When SnTe (Cmcm) is calculated with rev-vdW-DF2, the E_form is -0.28 eV atom⁻¹. In the lab, SnTe (Fm-3m) shows a formation enthalpy of -59.4 kJ/mol.
When RuCu2Al (F-43m) is calculated with RPBE, the density of electronic states g(E) within roughly 0.2 eV on either side of the Fermi level is 0.399 states/eV per atom and the mean magnitude of the group velocity on the Fermi surface is 4.835 10⁵ m/s.
We ran LAK on HfV (P-6m2) (remark: doubtful: it includes the strain energy of another functional's geometry) and found that its E_form is 0.36 eV atom⁻¹.
We ran HSE06@PBE on B6N5As (Cm) and found that its theoretical band-gap energy is 1.43 eV.
We ran DFT (PBEsol) on Ba3ZrTi2O9 (Pmm2) and found that its distance from O to its farthest first-shell neighbor is 2.125 Å.
When SnGeSi2O8 (C2) (+1.6% uniaxial strain along [100]) is calculated with r2SCAN+rVV10, the volume per atom is 14.2 Å3/atom.
We ran r2SCAN meta-GGA on Ga2AlSb3 (P3m1) and found that its E_form is -0.24 eV atom⁻¹.
When Mn2GeMoO7 (Cm) is calculated with DFT (PBEsol), the a-axis lattice constant is 6.526 Å, the lattice parameter b is 8.727 Å, the length of lattice vector c is 5.077 Å, the D_calc is 4.593 g/cm^3, the nearest-neighbor distance averaged over all atoms is 1.824 Å and the β (conventional cell) is 102.5 degrees.
We ran WC on Sc2GaN3 (I4/mmm) (remark: doubtful: it includes the strain energy of another functional's geometry) and found that its E_form is -1.62 eV atom⁻¹.
We ran DFT (PBE) on a sheet of SbOBr and found that its IP is 6.36 eV.
We ran r2SCAN meta-GGA on antimony pentoxide (P21/c) and found that its a-axis lattice constant is 9.792 Å, its lattice parameter b is 4.848 Å, its length of lattice vector c is 7.208 Å, its D_calc is 6.706 g/cm^3, its nearest-neighbor distance averaged over all atoms is 1.939 Å and its β (conventional cell) is 110.5 degrees. In experiments on Sb2O5 (C2/c), the density is 6.7 g/cm³.
When Zn5S4Se (R3m) is calculated with Stillinger-Weber (force field), the G_Hill is 27.10 GPa, the isotropic Young's modulus in the Voigt–Reuss–Hill (VRH) scheme is 73.30 GPa, the C11 is 117.8 GPa, the C12 is 63.85 GPa, the C13 is 63.39 GPa and the C33 is 130.0 GPa.
We ran PET-MAD-S 1.6 (machine-learned potential) on Sr3Zr2SnO9 (P4/mmm) (at 4 GPa) and found that its volume per atom is 13.6 Å3/atom.
We ran r2SCAN meta-GGA on NbAg (P4/mmm) and found that its bulk modulus is 155 GPa.
We ran DFT (PBE) on Er4NiGe (P4/mcc) and found that its a-axis lattice constant is 6.877 Å and its length of lattice vector c is 6.150 Å.
When silver telluride (I4/mmm) is calculated with r2SCAN meta-GGA, the volume per atom is 25.0 Å3/atom. In the lab, Ag2Te (P21/c) shows a volume of 22.58 Å³/atom (295 K, diffraction).
We ran DFT (PBEsol) on SiO2 (Fddd) (+3.6% uniaxial strain along [001]) and found that its volume per atom is 13.9 Å3/atom. Experiment gives unstrained SiO2 (P3221) a volume of 12.57 Å³/atom (diffraction).
We ran PBE+U on NaLaVO4 (P4/nmm) and found that its largest single-site spin moment (m_max) is 0.980 Bohr magnetons.
We ran DFT (PBEsol) on phenacite-type germanium nitride (+3.6% uniaxial strain along [1-100]) and found that its uniaxial stress (+ tensile, − compressive) is 7.859 GPa.
When ZnSnAsSb (R3m) (-1% uniaxial strain along [1-100]) is calculated with DFT (PBEsol), the average strain perpendicular to the loading direction is 0.268 %.
When W3Mo5N8 (P-3m1) (at 12 GPa) is calculated with vdW-DF-C09, the volume per atom is 9.7 Å3/atom.
We ran DFT-LDA on WNbSe4 (P-6m2) (remark: doubtful: it includes the strain energy of another functional's geometry) and found that its E_form is -0.72 eV atom⁻¹.
When W2MoO9 (Cmmm) is calculated with DFT-LDA (remark: doubtful: it includes the strain energy of another functional's geometry), the E_form is -2.37 eV atom⁻¹.
We ran rVV10 on Mn2SbPSe6 (R3) (-2.4% biaxial strain in the (0001) plane) and found that its a-axis lattice constant is 6.402 Å, its length of lattice vector c is 20.29 Å, its D_calc is 5.093 g/cm^3, its nearest-neighbor distance averaged over all atoms is 2.473 Å, its smallest first-neighbour distance of selenium is 2.331 Å and its distance from Se to its farthest first-shell neighbor is 2.721 Å.